Formula; Symmetry; System; Functional; Result; experiment
Li2O; No. 62; (001) plane strained biaxially by -2.4%; HSE06+BSE; "binding energy Eb of the lowest-energy direct exciton 0.989 eV; spectral position of the lowest-energy bright exciton 6.836 eV; refractive index at λ = 589 nm from the Bethe–Salpeter equation 1.800"; unstrained Li2O (Fm-3m): refractive index 1.644 (at 589 nm, handbook value)
Sn2SiN4; P21/m; -; HSE06; computed band gap 2.48 eV; -